Calculations on a sheet of SnGeS2 in P21/m (1 layer) with LDA yield a calculated band gap of 0.94 eV.
With LDA, we obtain for a neutral Ca interstitial in Ca2ZnN2 in I4/mmm (25-atom cell, from the pure elements) (remark: doubtful: it includes the strain energy of another functional's geometry) a defect formation energy of 2.05 eV.
With AM05, we obtain for the (110) surface of tetragonal FeNi₂ intermetallic in I4/mmm (7.1 Å film) a net moment of 1.38 μB/atom.
Calculations on the (010) surface of orthorhombic hafnium tantalum carbide (Hf₂Ta₃C₅) in Immm (4.5 Å film) with PBEsol yield a surface energy of 2.07 J/m2.
With HSE06@PBE, we obtain for a (100) slab of aluminum oxide (Al₂O₃) (about 12 Å thick, with Ga for the outermost Al) a calculated band gap of 5.29 eV.
With MACE-MPA-0 (machine-learned potential), we obtain for S_O (site 2 of 6) in monoclinic ordered Ga₁.₅Al₀.₅O₃ in Cm (1 in 18) a substitution energy of 4.23 eV.
With PBEsol, we obtain for trigonal AgCuAl intermetallic in P3m1 a volume of 14.6 Å³/atom.
Calculations on neutral V_N (next to 1 Al, 1 Mo and 4 W) in monoclinic tungsten aluminum molybdenum nitride (W₃AlMo₂N₆) in Cm (36-atom cell) with PBE yield a mean outward shift of the defect site's first shell of neighbours of -0.016 Å and a largest shift of a host atom of 0.052 Å.
Calculations on orthorhombic BaMg₁₄Ga intermetallic in Amm2 with LDA yield a density of states within about 0.4 eV of the Fermi level of 0.479 states/eV per atom.
Calculations on triclinic Li₂CuMoWO₈ in P1 with PBE yield a longitudinal speed of sound in a polycrystal of 4.797 km/s, a transverse speed of sound in a polycrystal of 2.801 km/s and an elastic Debye temperature of 412.3 K.
Calculations on the (112̄0) surface of hexagonal ordered Hf₀.₅Zr₀.₅N in P6̄m2 (7.9 Å film) with PBE yield a work function of 3.77 eV.
Calculations on half-Heusler TiPtGe in F4̄3m with PBE yield a calculated widest gap near the Fermi level of 0.862 eV and a calculated gap between filled and empty levels of 0.862 eV.
Calculations on W_Ti in orthorhombic ordered Zr₀.₅Ti₀.₅H in Pmmm (1 in 8) with PBEsol yield a substitution energy of 1.35 eV.
With PBEsol, we obtain for neutral V_In (next to 1 N) in rhombohedral In₄NP₂As in R3m (32-atom cell) (remark: doubtful) a net spin moment of the cell of 0.973 μB.
With rVV10, we obtain for a (100) slab of indium antimonide (InSb) (about 12 Å thick, with N for the outermost Sb) a mean distance to the nearest neighbour of 2.480 Å, a height between the outermost atoms of 8.129 Å and a distance from a replaced site to the nearest atom of the rest of the film of 2.058 Å.
Calculations on a vanadium substitutional on Hf in monoclinic HfGeO₄ in C2/c (1 in 4) with PBE yield a lattice constant a of 6.884 Å, a lattice constant b of 10.46 Å, a lattice constant c of 4.866 Å, a mean distance from the doped site to its 8 nearest neighbours of 2.129 Å and a change in volume per atom of -2.847 %.
Calculations on a (001) slab of zirconium antimonide (ZrSb) (about 8 Å thick, with As for the outermost Sb) with r²SCAN yield a density of states within about 0.2 eV of the Fermi level of 0.471 states/eV per atom.
With PBE+D3(BJ), we obtain for neutral V_O in trigonal SiO₂ in P3₁21 (27-atom cell, Si-rich) (remark: doubtful: it includes the strain energy of another functional's geometry) a defect formation energy of 1.17 eV.
Calculations on the (110) surface of cubic WMn₂Sn intermetallic in Fm3̄m (4.3 Å film) with PBE (remark: doubtful) yield a work function of 4.43 eV.
Calculations on Ir_Os in orthorhombic thorium osmium boride (ThOs₂B₂) in Fddd (25% Ir) with r²SCAN yield a lattice constant a of 6.473 Å, a lattice constant b of 9.144 Å, a lattice constant c of 10.24 Å, a mean distance from the doped site to its 4 nearest neighbours of 2.154 Å and a change in volume per atom of -0.081 %.
Calculations on N substituting for C (site 2 of 2) in 4H-SiC in P63mc (1 in 16) with PBE (remark: doubtful) yield a net spin moment of the cell of 0.186 μB and a largest spin moment on one atom of 0.011 μB.
With HSE06, we obtain for α-NaVO₃ a calculated band gap of 4.81 eV. Experiment gives it a band gap of 3.1 eV (powder, 295 K, diffuse reflectance).
Calculations on tetragonal Ti₄AgCu intermetallic in P4/mmm with MACE-MPA-0 (machine-learned potential) yield an energy of formation of -0.09 eV/atom.
Calculations on the (11-20) surface of LiNbS3 in R3c (9.5 Å film) with PBE yield a surface energy of 0.23 J/m2.